Calculated properties

Task: estimate the WC result for LiRhSSe (space group R3m).
Answer: computed smallest direct gap 0.675 eV

Task: estimate the GGA-PBEsol result for MgScCo4 (space group F-43m).
Answer: computed band gap 0.00 eV

Task: estimate the MACE-MPA-0+D3(BJ) (machine-learned potential) result for Ba3NiO4 (space group R-3c) (uniaxial strain ε = -1.2% along [11-20]) (remark: without LO-TO splitting).
Answer: top optical phonon 482 cm⁻¹

Q: What does optB88-vdW give for V4N3 (space group I4/mmm)?
A: The computed band gap is 0.00 eV.

Q: What does GGA-PBEsol give for YCuW2O8 (space group P-1)?
A: The lattice constant a is 4.993 Å, the lattice constant b is 5.982 Å, the lattice constant c is 6.033 Å, the density is 7.021 g/cm³ and the mean distance to the nearest neighbour is 1.859 Å.

Q: What does mBEEF give for Ge2C3 (space group C2/m) (remark: doubtful: it includes the strain energy of another functional's geometry)?
A: The energy of formation is 0.95 eV per atom.

Q: What does BEEF-vdW give for RhIn2 (space group I4/mcm)?
A: The energy of formation is -0.31 eV per atom.

Q: What does optB88-vdW give for Nb4GeC2Sb (space group P-6m2)?
A: The density of states within about 0.2 eV of the Fermi level is 0.552 states/eV per atom.

Task: estimate the r²SCAN result for SrNb2O6 (space group C2/m).
Answer: computed band gap 4.12 eV
In experiments on SrNb2O6 (P21/c), the band gap is 4.18 eV (powder, UV-vis diffuse reflectance absorption edge).

Q: What does PET-MAD-S 1.6 (machine-learned potential) give for Al2AsSb (space group R3m) (remark: without LO-TO splitting)?
A: The top optical phonon is 352 cm⁻¹.

Task: estimate the HSE result for CdZn3S2Se2 (space group R3m).
Answer: mean electron mass 0.16 electron masses

Q: What does GGA-PBEsol give for CuInSe2 (space group P3m1)?
A: The energy of formation is -0.35 eV per atom.
When CuInSe2 (I-42d) is measured, the formation enthalpy is -200 kJ/mol, or -0.52 eV/atom.

Task: estimate the HSE result for Mg2SeTe (space group P4/mmm).
Answer: computed band gap 1.41 eV

Q: What does GLLB-SC give for wurtzite BeO (space group P63mc) (+2% uniaxial strain along [11-20])?
A: The computed band gap is 11.11 eV.
In experiments on unstrained BeO (P63mc), the band gap is 10.6 eV.

Q: What does GW (G₀W₀@HSE06) give for NaHgBiF6 (space group P3)?
A: The computed band gap is 6.14 eV.

Q: What does r²SCAN give for Mg3ZnSe4 (space group Cmmm)?
A: The computed smallest direct gap is 1.173 eV.